According to AM05, galenobismutite (PbBi2S4) (remark: it relaxed far from the starting structure) has an isotropic shear modulus of 18.0 GPa, an isotropic Young's modulus of 45.2 GPa, an isotropic Poisson's ratio of 0.258, an elastic constant C11 of 39.5 GPa, an elastic constant C12 of 16.8 GPa and an elastic constant C13 of 3.8 GPa. In the lab, Ba (Im-3m) shows a shear modulus of 4.9 GPa (bcc), a Young's modulus of 12.8 GPa (A2, 298 K), a Poisson's ratio of 0.28 (bcc), a C11 of 12.6 GPa (single crystal) and a C12 of 8 GPa (single crystal). According to rev-vdW-DF2, bcc Ba has an isotropic shear modulus of 6.07 GPa, an isotropic Young's modulus of 14.9 GPa, an isotropic Poisson's ratio of 0.232, an elastic constant C11 of 12.5 GPa, an elastic constant C12 of 7.7 GPa and an elastic constant C13 of 7.7 GPa. According to revTPSS, wolframite-type MgWO4 [P2/c] has an isotropic shear modulus of 65.3 GPa, an isotropic Young's modulus of 170 GPa, an isotropic Poisson's ratio of 0.301, an elastic constant C11 of 218 GPa, an elastic constant C12 of 98.4 GPa and an elastic constant C13 of 99.5 GPa. When Eu (bcc, Im-3m) is measured, the shear modulus is 7.9 GPa (300 K), the Young's modulus is 18.2 GPa and the Poisson's ratio is 0.167. According to B3LYP, Eu [#229] has an isotropic shear modulus of 8.06 GPa, an isotropic Young's modulus of 19.8 GPa and an isotropic Poisson's ratio of 0.226. According to PBE0, chalcopyrite ZnSnP2 has an isotropic shear modulus of 43.4 GPa, an isotropic Young's modulus of 109 GPa, an isotropic Poisson's ratio of 0.255, an elastic constant C11 of 112 GPa, an elastic constant C12 of 54.0 GPa and an elastic constant C13 of 54.6 GPa. As measured, AgCl (Fm-3m) has a shear modulus of 8.1 GPa (rock salt, 300 K, Hill average of single-crystal constants, ultrasonic pulse), a Young's modulus of 20 GPa, a Poisson's ratio of 0.41 (cerargyrite), a C11 of 59.6 GPa (cubic, single crystal, 298 K) and a C12 of 36.11 GPa (NaCl type, single crystal, 300 K, adiabatic). At the r2SCAN0 level, rock-salt AgCl shows an isotropic shear modulus of 9.52 GPa, an isotropic Young's modulus of 26.8 GPa, an isotropic Poisson's ratio of 0.408, an elastic constant C11 of 68.4 GPa, an elastic constant C12 of 38.5 GPa and an elastic constant C13 of 38.5 GPa. According to optB88-vdW, α-AgGaO2 [R-3m] has an isotropic shear modulus of 46.6 GPa, an isotropic Young's modulus of 126 GPa, an isotropic Poisson's ratio of 0.353, an elastic constant C11 of 231 GPa, an elastic constant C12 of 83.6 GPa and an elastic constant C13 of 72.2 GPa. Measurements on BaO (Fm-3m) find a shear modulus of 36.7 GPa (rock salt, 280 K, adiabatic, Hill average of single-crystal constants, ultrasonic pulse), a Poisson's ratio of 0.297 (isotropic average of measured elastic constants), a C11 of 126.1 GPa (experimental value quoted from Madelung's handbook) and a C12 of 48.1 GPa (single crystal, 293 K, ultrasonic). At the r2SCAN+rVV10 level, rock-salt BaO shows an isotropic shear modulus of 38.2 GPa, an isotropic Young's modulus of 98.7 GPa, an isotropic Poisson's ratio of 0.292, an elastic constant C11 of 141 GPa, an elastic constant C12 of 48.3 GPa and an elastic constant C13 of 48.3 GPa.